We ran CHGNet 0.3.0 (machine-learned potential) on hcp Cu (P63/mmc) and found that its mean atomic volume is 11.8 Å³ per atom. As measured, Cu (Fm-3m) has a volume of 11.81 Å³/atom (diffraction).

We ran SevenNet-l3i5 (machine-learned potential) on MgInAlO4 (R3m, rhombohedral) (at 4.5 GPa) and found that its mean atomic volume is 11.2 Å³ per atom.